DFT results

When orthorhombic MgZn3O4 (Pmm2, no. 25) is calculated with HSEsol, the calculated widest gap near the Fermi level is 2.823 eV and the calculated gap between filled and empty levels is 2.823 eV. When Mg0.25Zn0.75O (alloy, wurtzite, P63mc) is measured, the band gap is 3.8 eV (film, 300 K, optical absorption). We ran MACE-MPA-0 (machine-learned potential) on kotulskite (palladium monotelluride) and found that its energy of formation is -0.4 eV per atom. Experimentally, it has a formation enthalpy of -39 kJ/mol (298 K). We ran WC on monoclinic RuOs (C2/m, no. 12) and found that its density of states within about 0.4 eV of the Fermi level is 0.726 states/eV per atom. When a nanosheet of trigonal Ga2TeSe (P3m1, no. 156) (3 layers) is calculated with r2SCAN+D3(BJ), the calculated smallest direct gap is 0.966 eV. Measurements on GaTe0.5Se0.5 (alloy, monoclinic, C2/m) find a band gap of 1.8 eV (nanostructure, photoluminescence). When the (110) surface of CoPt2Ni (Pmmm) (8.6 Å film) is calculated with PBEsol, the surface energy is 2.1 J/m². We ran LDA on a neutral Pd monovacancy in rhombohedral PdAu (R-3m, no. 166) (32-atom cell, Pd-rich) (remark: doubtful) and found that its defect formation energy is 1.5 eV. We ran LDA on a nanosheet of trigonal YMoSe3 (P3m1, no. 156) (1 layer) (remark: doubtful) and found that its work function is 4.4 eV. When orthorhombic ZrTa2C3 (Pmmm, no. 47) is calculated with LDA, the density of states within about 0.4 eV of the Fermi level is 0.297 states/eV per atom. When a nanosheet of Nb3S3Te2Se is calculated with LDA, the energy of formation is -0.9 eV per atom. When a Te dopant on an I site (site 2 of 2) in orthorhombic Ru2Br3I3 (Amm2, no. 38) (16.7% Te) is calculated with PBE, the density of states within about 0.4 eV of the Fermi level is 0.706 states/eV per atom. When Sn2SiGeO8 (P1) is calculated with PBE+D3, the hole mass (harmonic mean over directions) is 4.172 m_e and the energy of mixing from SnSiO4 and SnGeO4 in the C2 structure is 5.009 meV/atom. When orthorhombic Si3C (Imm2, no. 44) is calculated with LDA, the density of states within about 0.2 eV of the Fermi level is 0.113 states/eV per atom.